Calculated properties

At the GLLB-SC level, GaAl3N4 (Amm2) (-1.5% biaxial strain in the (001) plane) shows a calculated smallest direct gap of 5.354 eV. In experiments on GaAl3N4 (alloy, P63mc), the band gap is 5.2 eV (film, doped, 295 K, photoluminescence).